Calculated properties

LuP3O9 [Cc] | r²SCAN+U, at the ground state's structure | estimated energy of the trivalent cerium 5d state below the bottom of the conduction band: 0.97 eV
tetragonal Sc₂Tc [I4/mmm] | DFT-PBEsol | ΔHf: -0.2 eV/atom
orthorhombic Ga₂SeS [Pnma] | hybrid DFT (HSE06) | calculated energy band gap: 2.1 eV
rhombohedral BaTiO₃, (10-10)-oriented surface | r²SCAN+rVV10 | electron affinity at the semilocal level: 3.44 eV | semilocal IP: 6.18 eV [experiment: BaTiO3 (phase not stated): electron affinity = 3.82 eV (conduction band minimum relative to vacuum)]
orthorhombic FeCo₂B [Pnma], O interstitial (Oᵢ) | DFT (r2SCAN) | binding energy of a single interstitial O atom: -0.15 eV | relaxation volume Ω_rel of an interstitial oxygen atom: 9.4 Å3 | change in total cell magnetisation on addition of one oxygen atom: 0.56 μ_B
triclinic Mg₄GeN₄ [P-1] | DFT (r2SCAN) | magnetic moment: 0.0 μB per atom
orthorhombic CaZrO₃ | r²SCAN+rVV10 | ΔHf: -3.7 eV/atom [experiment: formation enthalpy = -1776 kJ/mol (powder, 298.15 K, hydrofluoric acid solution calorimetry)]
scheelite-type LuVO4 [I41/a] | hybrid DFT (HSE06) | ΔHf: -3.1 eV/atom
hexagonal Hf₅NiSn₃ [P6₃/mcm], (10-12)-oriented surface, no spin | DFT-PBEsol (remark: perhaps lowered by a distortion) | surface energy γ: 1.7 J/m^2
orthorhombic Ba₂ZrF₈ [Pnma] | hybrid DFT (HSE06) | calculated minimum direct band gap: 8.47 eV | calculated SOC-corrected band gap: 8.45 eV
tetragonal Sr₂ScCrAsO₃ [P4/nmm] | DFT (r2SCAN) | modulus of elasticity in shear: 50 GPa | tensile modulus: 126 GPa
RbCuSe4 [P212121] | r²SCAN+rVV10 | modulus of elasticity in shear: 14 GPa | tensile modulus: 34 GPa